{"compound": "InGa6P7", "space_group": "I-4m2", "system": "(110) in-plane biaxial strain of +1%", "method": "HSE06", "calculated direct band gap [eV]": 2.226, "strain energy [meV/atom]": 1.778, "mean in-plane stress σ_∥ (positive = tensile) [GPa]": 1.302}
{"compound": "CsRbBr2Cl4", "space_group": "R-3m", "method": "MS0", "electron effective mass m* [m_e]": 1.28}
{"compound": "VCo7", "space_group": "P-6m2", "method": "r2SCAN", "remark": "doubtful", "formation energy per atom [eV atom⁻¹]": 0.0}
{"compound": "Ag3CuRu2", "space_group": "Amm2", "system": "(001) in-plane biaxial strain of -1.5%", "method": "PBEsol", "average DOS within approximately ±0.2 eV of the Fermi level [states/eV per atom]": 1.153, "maximum site-projected spin moment [μ_B]": 0.000, "strain energy [meV/atom]": 6.198, "mean in-plane stress σ_∥ (positive = tensile) [GPa]": -4.358}
{"compound": "ferroelectric orthorhombic zirconium dioxide", "system": "(010) in-plane biaxial strain of +1.5%", "measured": "unstrained ZrO2 (phase not stated): band gap = 5.8 eV", "method": "r2SCAN", "calculated bandgap [eV]": 4.3}
{"compound": "CaLaAuCd", "space_group": "F-43m", "system": "at the lattice parameters of CaLaAuZn", "method": "HSE06", "average DOS within approximately ±0.2 eV of the Fermi level [states/eV per atom]": 0.538, "Fermi-surface average of v_F [10⁵ m/s]": 4.996}
{"compound": "Pb3Hg2S5", "space_group": "C2/m", "method": "SevenNet-l3i5 (machine-learned potential)", "formation energy per atom [eV atom⁻¹]": -0.3}
{"compound": "Sc2RuRhCo4C2", "space_group": "I4/mmm", "method": "PET-OMat-S (machine-learned potential)", "elastic constant C44 [GPa]": 85.87, "Poisson's ratio from the Hill-averaged bulk and shear moduli": 0.293, "polycrystalline P-wave velocity [km/s]": 6.605, "polycrystalline shear wave velocity [km/s]": 3.571, "elastic Debye temperature θ_D [K]": 519.1}
{"compound": "VB4", "space_group": "Immm", "method": "optB88-vdW", "average DOS within approximately ±0.2 eV of the Fermi level [states/eV per atom]": 0.352}
{"compound": "TiNb15", "space_group": "Pm-3m", "method": "HSE06", "mean atomic volume [Å^3/atom]": 18}
{"compound": "La3Cu2Cd4", "space_group": "C2/m", "method": "r2SCAN", "average DOS within approximately ±0.2 eV of the Fermi level [states/eV per atom]": 0.737}
{"compound": "MgTe", "space_group": "Fm-3m", "system": "+0.5% uniaxial strain along [001]", "measured": "unstrained MgTe (P63mc): volume = 32.42 Å³/atom (diffraction)", "method": "PBEsol", "mean atomic volume [Å^3/atom]": 26}
{"compound": "Ti3Mo4", "space_group": "I4/mmm", "system": "at a pressure of 5 GPa", "method": "EAM (force field)", "mean atomic volume [Å^3/atom]": 16}
{"compound": "Lu3PdNi2", "space_group": "P4/mmm", "method": "r2SCAN+rVV10", "mean atomic volume [Å^3/atom]": 18}
{"compound": "InAlS2Se", "space_group": "Cmc21", "method": "LMBJ", "reciprocal of the direction-averaged inverse hole effective mass [m_e]": 1.075}
{"compound": "MgVO3", "space_group": "R-3", "system": "spins alternating (10-10) planes", "method": "HSE06", "calculated bandgap [eV]": 3.1}
{"compound": "Sr4Pd8Bi3Sb", "space_group": "Fmm2", "system": "(010) in-plane biaxial strain of +3%", "method": "PET-OMAD-S (machine-learned potential)", "mean atomic volume [Å^3/atom]": 24}
{"compound": "FeCoNi3", "space_group": "R3m", "method": "r2SCAN", "average DOS within approximately ±0.2 eV of the Fermi level [states/eV per atom]": 0.889, "spin polarisation near the Fermi level [%]": -69.73, "maximum site-projected spin moment [μ_B]": 2.843}
{"compound": "Sr4Te3", "space_group": "R-3m", "system": "uniaxially strained by -2.4% along [1-100]", "method": "r2SCAN+D3(BJ)-ATM", "strain energy [meV/atom]": 2.786, "σ (uniaxial, tension positive) [GPa]": -0.909}
{"compound": "SrRh2SiGe", "space_group": "I4mm", "method": "PBEsol+DMFT", "long-time d-shell moment in the paramagnet (maximum over sites) [μ_B]": 0.000, "largest equal-time local magnetic moment of any d shell [μ_B]": 1.151, "quasiparticle mass enhancement factor m*/m_b": 1.043}
{"compound": "RbLi2YCl6", "space_group": "R-3", "method": "PBEsol", "remark": "doubtful", "reciprocal of the direction-averaged inverse hole effective mass [m_e]": 1.433}
{"compound": "LaAg2Ga2", "space_group": "I4/mmm", "method": "PET-OMat-S (machine-learned potential)", "elastic constant C44 [GPa]": 30.46, "Poisson's ratio from the Hill-averaged bulk and shear moduli": 0.342, "polycrystalline P-wave velocity [km/s]": 3.709, "polycrystalline shear wave velocity [km/s]": 1.818, "elastic Debye temperature θ_D [K]": 218.4}
{"compound": "CoFe5", "space_group": "Amm2", "system": "uniaxially strained by +1.6% along [100]", "method": "PBEsol", "remark": "doubtful", "mean atomic volume [Å^3/atom]": 10}
{"compound": "Sc2Mn2Ga2C", "space_group": "C2/m", "system": "at a pressure of 5 GPa", "method": "PBEsol", "mean atomic volume [Å^3/atom]": 14}
{"compound": "hexagonal delafossite ScCuO2", "system": "uniaxially strained by -0.75% along [0001]", "measured": "unstrained ScCuO2 (phase not stated): band gap = 3.5 eV", "method": "M06-2X", "remark": "doubtful: the step to a band edge, which was taken from another method's bands, may not hold here", "calculated bandgap [eV]": 7.0}
{"compound": "RePtS3Se", "space_group": "P3m1", "method": "rVV10", "average DOS within approximately ±0.2 eV of the Fermi level [states/eV per atom]": 0.488, "spin polarisation near the Fermi level [%]": 77.98, "maximum site-projected spin moment [μ_B]": 0.686}
{"compound": "Ni3AgSn2Sb", "space_group": "Cm", "system": "(100) in-plane biaxial strain of -1.5%", "method": "optB86b-vdW", "average DOS within approximately ±0.2 eV of the Fermi level [states/eV per atom]": 0.478}
{"compound": "hcp argon", "space_group": "P63/mmc", "system": "at a pressure of 1 GPa", "measured": "Ar (solid, Fm-3m) at ambient pressure: electron mass = 0.45 m_e (from Wannier series of methyl iodide impurity, impurity absorption spectra)", "method": "r2SCAN+rVV10", "electron effective mass m* [m_e]": 0.51}
{"compound": "manganese(II) fluoride", "space_group": "P4/nbm", "method": "HSE06", "remark": "doubtful", "reciprocal of the direction-averaged inverse hole effective mass [m_e]": 8.245}
{"compound": "Pt2CoPdNi4Si4", "space_group": "Fmm2", "method": "LDA", "average DOS within approximately ±0.4 eV of the Fermi level [states/eV per atom]": 0.400}
{"compound": "Cr3Pt13", "space_group": "Amm2", "method": "PBEsol", "remark": "not the ground state", "mean atomic volume [Å^3/atom]": 15}
{"compound": "carbon disulfide", "space_group": "Cmce", "system": "at a pressure of 1 GPa", "method": "PBEsol+D3", "reciprocal of the direction-averaged inverse hole effective mass [m_e]": 1.190}